First-principles data

A zirconium atom occupying a lanthanum lattice site in LaSc₃O₆ (R3) (substituted fraction x = 1/4) was studied in HSEsol, where its calculated widest gap near the Fermi level equals 4.394 eV, its calculated gap between filled and empty levels equals 1.383 eV, its net spin moment of the cell equals 1 μB and its largest spin moment on one atom equals 0.333 μB.

Within DSH, an arsenic atom occupying a selenium lattice site (site 3 of 3) in ordered SiS₀.₅Se₁.₅ (Cm) (substituted fraction x = 1/18) is found to have a calculated widest gap near the Fermi level of 2.680 eV, a calculated gap between filled and empty levels of 2.680 eV, a net spin moment of the cell of 1 μB and a largest spin moment on one atom of 0.399 μB.

Sr₂SnO₄ (Cmce) was studied in rVV10, where its calculated widest gap near the Fermi level equals 2.966 eV and its calculated gap between filled and empty levels equals 2.966 eV. Experimentally, it has an optical gap of 4.6 eV (roughly, at an unstated temperature, by optical absorption).

Mn substituting for Li in KLi2As (Pmmn) (1 in 32) was studied in TASK, where its calculated widest gap near the Fermi level equals 1.380 eV and its calculated gap between filled and empty levels equals 0.789 eV.

Within DFT-HSE06, Cu substituting for Mn in MnRh2S4 (I41/amd) (1 in 4) is found to have a calculated widest gap near the Fermi level of 1.089 eV, a net spin moment of the cell of 4 μB and a largest spin moment on one atom of 4.348 μB.

Within evGW0@PBEsol, a neutral potassium-on-sodium antisite defect in KNaS (P4/nmm) (24 atoms/cell) is found to have a calculated widest gap near the Fermi level of 4.342 eV and a calculated gap between filled and empty levels of 4.342 eV.

Within HSEsol, Cs2TiP2 (Ibam) is found to have a calculated widest gap near the Fermi level of 0.974 eV and a calculated gap between filled and empty levels of 0.974 eV.

Within DFT-HSE06, the neutral lithium interstitial in PbVAsO₆ (P312) (27 atoms/cell) (remark: doubtful) is found to have a calculated widest gap near the Fermi level of 0.761 eV.

Within DFT-HSE06, a sodium atom occupying a barium lattice site in BaCuSi₂P₃ (P2₁/m) (substituted fraction x = 1/6) is found to have a calculated widest gap near the Fermi level of 1.009 eV and a calculated gap between filled and empty levels of 0.000 eV.

Within DD-r2SCANH, the neutral lithium interstitial in Mg₆NiO₈ (Fm3̄m) (60 atoms/cell) is found to have a calculated widest gap near the Fermi level of 3.360 eV, a calculated gap between filled and empty levels of 3.360 eV, a net spin moment of the cell of 1 μB and a largest spin moment on one atom of 1.034 μB.

A neutral potassium vacancy (18-fold site) in K₃Cu₃As₂ (R3̄m) (32 atoms/cell) was studied in DFT-PBEsol, where its calculated widest gap near the Fermi level equals 0.996 eV and its calculated gap between filled and empty levels equals 0.000 eV.

Within DD-PBE0, Si substituting for Sb in Y3SbO7 (Cmcm) (1 in 4) is found to have a calculated widest gap near the Fermi level of 3.033 eV, a calculated gap between filled and empty levels of 2.930 eV, a net spin moment of the cell of 1 μB and a largest spin moment on one atom of 0.439 μB.

MoZnInF6 (P312) was studied in DFT (LDA), where its calculated widest gap near the Fermi level equals 1.075 eV and its calculated gap between filled and empty levels equals 1.075 eV.

A silver atom occupying a silicon lattice site in pyrite-type SiN₂ (substituted fraction x = 1/16) was studied in DFT-r2SCAN, where its calculated widest gap near the Fermi level equals 3.474 eV and its calculated gap between filled and empty levels equals 0.000 eV.

Within HISS, Al substituting for Ga (4-fold site) in MgZnGa4O8 (R3m) (1 in 16) is found to have a calculated widest gap near the Fermi level of 5.202 eV and a calculated gap between filled and empty levels of 5.202 eV. Experimentally, undoped MgZnGa4O8 (alloy, Fd-3m) has a band gap of 4.75 eV (optical absorption).

A bromine atom occupying an iodine lattice site (site 2 of 3) in Ta₃TeI₇ (P6₃mc) (substituted fraction x = 1/28) was studied in HSE06+D3(BJ), where its calculated widest gap near the Fermi level equals 1.229 eV and its calculated gap between filled and empty levels equals 1.229 eV.

HfSn₃O₈ (Immm) was studied in DFT-r2SCAN, where its calculated widest gap near the Fermi level equals 2.485 eV and its calculated gap between filled and empty levels equals 2.485 eV.

A 2D sheet of TiMo₄S₈Se₂ was studied in DFT-r2SCAN, where its calculated widest gap near the Fermi level equals 0.823 eV and its calculated gap between filled and empty levels equals 0.132 eV.

A magnesium atom occupying a zinc lattice site (site 1 of 2) in ordered Cd₀.₄Zn₀.₆O (R3̄m) (substituted fraction x = 1/12) was studied in DFT-HSE06, where its calculated widest gap near the Fermi level equals 1.774 eV and its calculated gap between filled and empty levels equals 1.774 eV. Experiment gives Cd0.4Zn0.6O (alloy, wurtzite, P63mc) an optical gap of 2.95 eV (direct, electrodeposited polycrystalline film, optical transmission).

A neutral sulfur vacancy in LiAgAl₂S₄ (I4̄2m) (40 atoms/cell) was studied in DFT-HSE06, where its calculated widest gap near the Fermi level equals 2.689 eV and its calculated gap between filled and empty levels equals 2.689 eV.

A zirconium atom occupying a lutetium lattice site in CsLuTe₂ (P6₃/mmc) (substituted fraction x = 1/8) was studied in r2SCAN+D3(BJ), where its calculated widest gap near the Fermi level equals 1.030 eV and its calculated gap between filled and empty levels equals 0.000 eV.

A rhenium atom occupying a vanadium lattice site in α-Cu₃V₂O₈ (substituted fraction x = 1/4) was studied in DFT-HSE06 (remark: doubtful), where its calculated widest gap near the Fermi level equals 0.724 eV. As measured, undoped Cu3V2O8 (P-1) has a band gap of 2.18 eV (powder, diffuse reflectance).

A cadmium atom occupying a boron lattice site in cubic BAs (substituted fraction x = 1/27) was studied in DFT-HSE06, where its calculated widest gap near the Fermi level equals 1.319 eV and its calculated gap between filled and empty levels equals 0.000 eV. In the lab, undoped BAs (cubic (zinc blende), F-43m) shows a band gap of 1.82 eV (single crystal, 300 K, UV-visible absorption).

The neutral oxygen interstitial in ordered Sc₀.₁₂₅In₀.₁₂₅Al₀.₇₅N (P3m1) (48 atoms/cell) was studied in DFT-HSE06, where its calculated widest gap near the Fermi level equals 2.721 eV and its calculated gap between filled and empty levels equals 2.721 eV.

Within DFT-PBEsol, a neutral zinc vacancy (site 1 of 4) in ordered Cd₀.₅Zn₀.₅Se₀.₈₇₅Te₀.₁₂₅ (Pmm2) (32 atoms/cell) is found to have a calculated widest gap near the Fermi level of 0.837 eV and a calculated gap between filled and empty levels of 0.000 eV.

A tellurium atom occupying a chlorine lattice site in GdWO₄Cl (C2/m) (substituted fraction x = 1/4) was studied in HISS (remark: doubtful), where its calculated widest gap near the Fermi level equals 2.120 eV.

CuInSiTe₄ (I4̄) was studied in HISS, where its calculated widest gap near the Fermi level equals 2.131 eV and its calculated gap between filled and empty levels equals 2.131 eV.

A neutral arsenic vacancy in Al₃P₂As (P3m1) (24 atoms/cell) was studied in PBEsol+D3(BJ) (remark: doubtful: the moment doesn't fit the electron count, so bands are partly filled on this k-mesh), where its calculated widest gap near the Fermi level equals 0.601 eV and its calculated gap between filled and empty levels equals 0.000 eV.

Within evGW@r2SCAN, anti-K2NiF4-type K₄OBr₂ is found to have a calculated widest gap near the Fermi level of 3.381 eV and a calculated gap between filled and empty levels of 3.381 eV.

Within DFT-HSE06, Ag₂SnSe₂Te (Cm) is found to have a calculated widest gap near the Fermi level of 0.757 eV and a calculated gap between filled and empty levels of 0.757 eV.

Within r2SCANh, a bismuth atom occupying a selenium lattice site (4-fold site) in Sr₂SnSe₄ (Ama2) (substituted fraction x = 1/16) is found to have a calculated widest gap near the Fermi level of 1.260 eV, a calculated gap between filled and empty levels of 1.260 eV, a net spin moment of the cell of 1 μB and a largest spin moment on one atom of 0.335 μB.

Within SOGGA11, a neutral magnesium vacancy (next to 3 S and 1 Se) in ordered Mg₀.₄Zn₀.₆S₀.₈Se₀.₂ (Cm) (30 atoms/cell) is found to have a calculated widest gap near the Fermi level of 2.488 eV and a calculated gap between filled and empty levels of 0.000 eV.